First-principles data

KLi2PS4 in I-42m by r2SCAN+rVV10 -> magnetization M 0.00 μB per atom
BaAg3Ga2 in P6/mmm, No. 191, neutral vacant Ba site (Va_Ba) by r2SCAN meta-GGA -> total magnetic moment change ΔM upon vacancy formation 0.00 μ_B
RuNbO4 in C2/m, No. 12, neutral vacant O site (Va_O) by r2SCAN meta-GGA -> total magnetic moment change ΔM upon vacancy formation 0.96 μ_B
Li5ICl4 in R-3m, No. 166 by r2SCAN meta-GGA -> bulk modulus 30 GPa
TiFeB3 in Cmcm, No. 63 by r2SCAN meta-GGA -> atomic volume 8.4 A^3/atom
K2SnP2 in Ibam, No. 72 by r2SCAN+rVV10 -> bulk modulus 26 GPa
(01-11)-oriented Fe5Ge surface in P-3m1, No. 164 by r2SCAN+rVV10 -> vacuum work function 4.06 eV
Mo5GeB2 in I4/mcm, No. 140 by r2SCAN meta-GGA -> rigidity modulus 135 GPa, Young's modulus 347 GPa
realgar (arsenic(II) sulfide) in P2_1/c, No. 14 by r2SCAN+rVV10 -> bulk modulus 14 GPa [measured: bulk modulus = 10.5 GPa (single crystal, hydrostatic single-crystal X-ray diffraction to 5.4 GPa)]
witherite (barium carbonate) in Pnma, No. 62, (201) face by r2SCAN meta-GGA -> specific surface energy 0.48 J/m²
Mg2Cu3Ge in P6_3/mmc, No. 194 by r2SCAN meta-GGA -> atomic volume 14.5 A^3/atom
Pm15ScSe8O48 in P1, No. 1 by r2SCAN meta-GGA -> density 6.48 g cm⁻³, formation energy with respect to competing phases 59 meV per atom
AgGa2AsSe2 in I-4m2, No. 119 by HSE06 with spin-orbit coupling -> relative weight of the Rashba component in the HSE06 conduction-band-edge spin texture 0.00 %, proportion of conduction band edge spin polarization along one axis, HSE06 hybrid functional 50 %, HSE06 overall share of conduction-band-edge spins along a single axis 50 %, ΔE_valley (VBM, HSE06) 0.000 meV, difference between the minimum direct gap and the fundamental gap (HSE06+SOC) 0.00 eV
TiBi in P4/nmm by rev-vdW-DF2 -> enthalpy of formation -0.18 eV per atom
LuCuTe2 in P3m1, No. 156 by r2SCANh -> calculated E_g^dir 2.32 eV, calculated electronic band gap E_g with SOC included 1.17 eV, density 7.46 g cm⁻³, formation energy with respect to competing phases 29 meV per atom
BiMoO4 in Cmcm by r2SCAN+rVV10 (remark: with most of the surface rearranged) -> elongation of the Wulff polyhedron 1.1, flatness of the equilibrium crystal habit 1.11, area fraction of the dominant facet family in the Wulff shape 37 %, Wulff shape sphericity Ψ 0.944